At the GW (G0W0@PBEsol) level, a Se_S center (site 1 of 3) in triclinic indium(III) sulfide (In₂S₃) [P1̄] (substituted fraction x = 1/18) shows a calculated widest gap near the Fermi level of 1.890 eV and a calculated gap between filled and empty levels of 1.890 eV. As measured, undoped In2S3 (β, I41/amd) has a band gap of 2.1 eV (indirect).

According to PBEsol, B11 TiAg has a volume of 17 Å³/atom. As measured, TiAg (P4/mmm) has a volume of 17.17 Å³/atom (diffraction).